AgCd2AlTe4 in I-42m by r2SCAN meta-GGA => lattice constant a 6.468 Å, lattice constant c 12.60 Å, density 5.481 g/cm³, mean distance to the nearest neighbour 2.707 Å, shortest distance from Te to its first shell of neighbours 2.636 Å, longest distance from Te to its first shell of neighbours 2.834 Å
Mo₂Ge in P-31m by PET-MAD-S 1.6 (machine-learned potential) => volume 18.8 Å³/atom
KBeP in P6₃/mmc by DFT (PBEsol) => lowest optical phonon at the zone centre (negative if imaginary) 92.17 cm⁻¹
In2AlP2As in P3m1, -0.5% biaxial strain in the (0001) plane by N12 => energy relative to the unstrained cell 0.613 meV/atom, mean in-plane stress, positive in tension -0.784 GPa
Sr₂RuCdO₆ in C2/m by DFT (PBEsol) => density of states within about 0.4 eV of the Fermi level 0.393 states/eV per atom, spin polarisation near the Fermi level 75.52 %, largest spin moment on one atom 1.073 μB
Hg2CuTi-type Ti₂CoAl by DFT-LDA => energy of formation -0.28 eV/atom
base-centered orthorhombic (BCO) NiTi, biaxial ε∥ = -1.5%, (001) plane by r²SCAN+rVV10 => calculated band gap 0.00 eV; vs experiment: unstrained NiTi (austenite, Pm-3m): band gap = 0 eV (metallic, no gap)
In₂Al₂PBi₃ in P3m1, with the lattice vectors of In₂Al₂PSb₃ by r2SCAN meta-GGA (remark: without LO-TO splitting) => top optical phonon 431 cm-1
Sr₂TiO₄ in Pbam by DFT (PBEsol) => lowest optical phonon at the zone centre (negative if imaginary) -278.7 cm⁻¹, mean electronic relative permittivity 4.726, long-wavelength refractive index (mean over directions) 2.174; vs experiment: Sr2TiO4 (I4/mmm): electronic permittivity = 4.5 (powder, infrared reflectivity fit)
Co₂FeCu₇ in Pm by DFT (PBEsol) => mean distance from Cu to its 12 nearest neighbours 2.511 Å, mean distance from Fe to its 12 nearest neighbours 2.494 Å
GaAlNAs in Cc by HSE06 hybrid DFT => mean electron mass 0.20 m_e
WMn₂ in Fd-3m by r²SCAN+rVV10 => volume 12.0 Å³/atom
LaYO₂ in R-3m by DFT-LDA => elastic constant C44 41.04 GPa, Poisson's ratio (Hill average) 0.317, longitudinal speed of sound in a polycrystal 5.627 km/s, transverse speed of sound in a polycrystal 2.910 km/s, elastic Debye temperature 357.3 K
HfTi₃CN₃ in Pm-3m by DFT (PBEsol) => bulk modulus 286 GPa
GaIn₃N₃As in P3m1 by PET-OMAD-S (machine-learned potential) => energy of formation 0.02 eV/atom
Ga₂BN₂P in Imm2, +1% uniaxial strain parallel to [001] by DFT (PBEsol) (remark: without LO-TO splitting) => top optical phonon 817 cm-1
CoNiAgIr in Pmm2, -1% uniaxial strain along [010] by MS-PBEl => volume 13.6 Å³/atom
ordered Cd₀.₂₅Zn₀.₇₅Se₀.₅Te₀.₅ in Pm by AM05 => volume 27.4 Å³/atom
CaAs₂O₆ in P-31m by PET-OMAD-S (machine-learned potential) => bulk modulus 120 GPa
Pt2S3Te in P3m1, +3% biaxial strain in the (0001) plane by optB88-vdW => density of states within about 0.2 eV of the Fermi level 0.293 states/eV per atom, energy relative to the unstrained cell 16.50 meV/atom, mean in-plane stress, positive in tension 4.366 GPa
BaCuAgO₂ in C2/c by MACE-MPA-0 (machine-learned potential) => volume 18.3 Å³/atom
PbMnF₆ in R-3m by HSE06 hybrid DFT (remark: without LO-TO splitting) => top optical phonon 625 cm-1
Y4Co2Pt2BC in I4/mmm by PET-OMat-S (machine-learned potential) (remark: doubtful: the cell and its end members may not have kept one structure) => energy of mixing from Y2CoPtC and Y2CoPtB in the P4/mmm structure -0.462 meV/atom
LaRu₂SiP in I4mm by DFT (PBEsol) => phonon-limited resistivity at 300 K 21.9 μΩ cm